Computed values

CsRbPdHgI6 (P4/nmm) by DFT (PBE) => ρ 4.791 g/cc, mean nearest-neighbour distance 2.992 angstrom, cell parameter a 8.637 angstrom, c 11.96 angstrom
Mg3P2 (Pn-3m) by DFT (PBEsol) => ρ 2.093 g/cc, mean nearest-neighbour distance 2.590 angstrom, cell parameter a 5.982 angstrom, average distance from the Mg site to its 4 nearest neighbors 2.590 angstrom [measured: a = 5.92 Å (diffraction); Mg3P2 (cubic, anti-Mn2O3 type, Ia-3): density = 2.06 g/cm³]
SrZn2Si2 (P-3m1) by DFT (PBE) => ρ 4.091 g/cc, mean nearest-neighbour distance 2.630 angstrom, cell parameter a 4.250 angstrom, c 7.123 angstrom, average distance from the Zn site to its 4 nearest neighbors 2.495 angstrom
Si (R-3m), at 10 GPa by DFT (PBE) => ρ 3.110 g/cc, mean nearest-neighbour distance 2.465 angstrom, shortest interatomic distance involving Si 2.465 angstrom [measured: Si (Fd-3m) at ambient pressure: density = 2.3296 g/cm³ (near STP)]
Ba2HfTiO6 (Fm-3m) by DFT (PBEsol) => ρ 7.372 g/cc, mean nearest-neighbour distance 2.173 angstrom, cell parameter a 8.133 angstrom
rutile-type WO2 by DFT (PBEsol) => ρ 10.92 g/cc, mean nearest-neighbour distance 1.964 angstrom, cell parameter a 4.956 angstrom, c 2.673 angstrom, average distance from the W site to its 6 nearest neighbors 2.014 angstrom [measured: WO2 (monoclinic, P21/c): density = 10.8 g/cm³ (298 K)]
ScAl2BAs4 (P3m1) by DFT (PBE) => ρ 3.810 g/cc, mean nearest-neighbour distance 2.355 angstrom, cell parameter a 3.903 angstrom, c 13.53 angstrom, mean radius of the first coordination shell around the arsenic site 2.416 angstrom
CoCuGa2 (Pmn21) by DFT (PBE) => ρ 8.154 g/cc, mean nearest-neighbour distance 2.511 angstrom, cell parameter a 4.083 angstrom, cell parameter along the b axis 5.133 angstrom, c 5.089 angstrom, average distance from the Ga site to its 6 nearest neighbors 2.534 angstrom
Sr2InPS6 (Pmm2) by DFT (PBEsol) => ρ 3.627 g/cc, mean nearest-neighbour distance 2.401 angstrom, cell parameter a 4.360 angstrom, cell parameter along the b axis 8.536 angstrom, c 6.317 angstrom, average distance from the P site to its 5 nearest neighbors 2.201 angstrom
rutile VO2 (P42/mnm) by DFT (r2SCAN) => ρ 4.721 g/cc, mean nearest-neighbour distance 1.910 angstrom, cell parameter a 4.541 angstrom, c 2.830 angstrom, average distance from the V site to its 6 nearest neighbors 1.916 angstrom [measured: density = 4.65 g/cm³ (tetragonal, theoretical density), a = 4.55, c = 2.86 Å (rutile R, high-temperature phase)]
cubic antiperovskite Ca3NSb by DFT (PBEsol) => ρ 3.817 g/cc, mean nearest-neighbour distance 2.605 angstrom, cell parameter a 4.811 angstrom, average distance from the Sb site to its 12 nearest neighbors 3.402 angstrom [measured: a = 4.854 Å (powder X-ray diffraction)]
ordered Mg0.5Zn0.5Se (R-3m) by DFT (PBE) => ρ 5.100 g/cc, mean nearest-neighbour distance 2.707 angstrom, cell parameter a 3.850 angstrom, c 18.84 angstrom, average distance from the Mg site to its 6 nearest neighbors 2.751 angstrom
SnF2 (Fm-3m) by DFT-LDA => ρ 5.575 g/cc, mean nearest-neighbour distance 2.475 angstrom, cell parameter a 5.715 angstrom, average distance from the Sn site to its 8 nearest neighbors 2.475 angstrom [measured: SnF2 (monoclinic, C2/c): density = 4.78 g/cm³ (292 K)]
Cu4HfS4 (I-42m) by DFT (PBE) => ρ 5.548 g/cc, mean nearest-neighbour distance 2.353 angstrom, cell parameter a 5.565 angstrom, c 10.84 angstrom, mean radius of the first coordination shell around the copper site 2.435 angstrom
In2AuSb3 (Cm), Cm order by DFT (PBEsol) => ρ 6.735 g/cc, mean nearest-neighbour distance 2.720 angstrom, cell parameter a 7.831 angstrom, cell parameter along the b axis 13.48 angstrom, c 7.876 angstrom, conventional unit cell angle β 110.0 degrees
Ta3W3C2N (P3) by DFT (r2SCAN) => ρ 16.07 g/cc, mean nearest-neighbour distance 2.119 angstrom, cell parameter a 5.269 angstrom, c 4.868 angstrom, average distance from the W site to its 3 nearest neighbors 2.107 angstrom
stannite Cu2ZnSiTe4 by DFT (r2SCAN) => ρ 5.707 g/cc, mean nearest-neighbour distance 2.570 angstrom, cell parameter a 5.978 angstrom, c 11.90 angstrom, average distance from the Zn site to its 4 nearest neighbors 2.673 angstrom [measured: density = 5.77 g/cm³ (stannite, 300 K, X-ray), a = 5.972, c = 11.797 Å (stannite, 300 K)]
HfSn3O8 (Amm2) by DFT (PBEsol) => ρ 8.111 g/cc, mean nearest-neighbour distance 2.032 angstrom, cell parameter a 3.518 angstrom, cell parameter along the b axis 7.221 angstrom, c 10.68 angstrom, average distance from the Sn site to its 4 nearest neighbors 2.043 angstrom
Ba2TiSnO6 (Fm-3m) by DFT (PBEsol) => ρ 6.715 g/cc, mean nearest-neighbour distance 2.160 angstrom, cell parameter a 8.100 angstrom, average distance from the Ba site to its 12 nearest neighbors 2.864 angstrom
ordered PtMoSe2.5Te1.5 (P3m1) by PBE+D3(BJ) => ρ 8.768 g/cc, mean nearest-neighbour distance 2.592 angstrom, cell parameter a 3.412 angstrom, c 25.55 angstrom, average distance from the Pt site to its 6 nearest neighbors 2.640 angstrom
HfMo2N3 (C2/m), C2/m order with 50% unlike pairs by DFT (PBE) => ρ 10.64 g/cc, mean nearest-neighbour distance 2.182 angstrom, cell parameter a 12.60 angstrom, cell parameter along the b axis 2.966 angstrom, c 7.620 angstrom, conventional unit cell angle β 115.3 degrees
BaPb (Cmcm) by DFT (PBEsol) => ρ 7.107 g/cc, mean nearest-neighbour distance 3.374 angstrom, cell parameter a 5.305 angstrom, cell parameter along the b axis 12.68 angstrom, c 4.785 angstrom, average distance from the Pb site to its 2 nearest neighbors 3.106 angstrom [measured: a = 5.29, b = 12.6, c = 4.78 Å (on the paper's own axes)]
Ba2ZrPbO6 (P4/mmm) by DFT-LDA => ρ 7.607 g/cc, mean nearest-neighbour distance 2.241 angstrom, cell parameter a 5.900 angstrom, c 4.195 angstrom, average distance from the Pb site to its 6 nearest neighbors 2.118 angstrom
Ti3AlB (Pm-3m), -1.2% uniaxial strain along [110] by DFT (PBE) => ρ 3.897 g/cc, mean nearest-neighbour distance 2.300 angstrom, smallest first-neighbour distance of titanium 2.127 angstrom, distance from Ti to its farthest first-shell neighbor 2.137 angstrom, ⟨ε⊥⟩ 0.266 %
ordered Si0.5Ge0.5 (P63/mmc) by DFT (PBE) => ρ 4.572 g/cc, mean nearest-neighbour distance 2.636 angstrom, cell parameter a 3.781 angstrom, c 5.909 angstrom, shortest interatomic distance involving Si 2.636 angstrom
WC-type TaC by DFT (PBEsol) => ρ 14.13 g/cc, mean nearest-neighbour distance 2.258 angstrom, cell parameter a 3.025 angstrom, c 2.863 angstrom, average distance from the Ta site to its 6 nearest neighbors 2.258 angstrom [measured: TaC (Fm-3m): density = 14.3 g/cm³ (298 K)]
tetragonal rutile SnO2 by DFT (PBEsol) => ρ 6.884 g/cc, mean nearest-neighbour distance 2.062 angstrom, cell parameter a 4.762 angstrom, c 3.206 angstrom, average distance from the Sn site to its 6 nearest neighbors 2.065 angstrom [measured: density = 6.99 g/cm³ (cassiterite, gem-quality mineral), a = 4.737, c = 3.186 Å (rutile, 298 K)]
ScBN2 (P4/mmm) by DFT (PBE) => ρ 3.698 g/cc, mean nearest-neighbour distance 2.110 angstrom, cell parameter a 2.985 angstrom, c 4.224 angstrom, average distance from the B site to its 6 nearest neighbors 2.111 angstrom
magnesite (MgCO3) by DFT (PBE) => ρ 2.900 g/cc, mean nearest-neighbour distance 1.462 angstrom, cell parameter a 4.688 angstrom, c 15.22 angstrom, average distance from the Mg site to its 6 nearest neighbors 2.131 angstrom [measured: density = 3 g/cm³ (magnesite), a = 4.632, c = 14.991 Å]
Al4P3Sb (Cm) by DFT (PBEsol) => ρ 2.994 g/cc, mean nearest-neighbour distance 2.397 angstrom, cell parameter a 13.21 angstrom, cell parameter along the b axis 3.984 angstrom, c 6.905 angstrom, conventional unit cell angle β 100.0 degrees
GaB3N2Sb2 (Pmm2) by rVV10 => ρ 4.843 g/cc, mean nearest-neighbour distance 1.711 angstrom, cell parameter a 3.442 angstrom, cell parameter along the b axis 6.282 angstrom, c 5.925 angstrom, mean radius of the first coordination shell around the antimony site 2.214 angstrom
dhcp Pd by DFT (PBE) => ρ 11.53 g/cc, mean nearest-neighbour distance 2.781 angstrom, cell parameter a 2.781 angstrom, c 9.158 angstrom, average distance from the Pd site to its 12 nearest neighbors 2.788 angstrom [measured: Pd (Fm-3m): density = 12.02 g/cm³ (at STP)]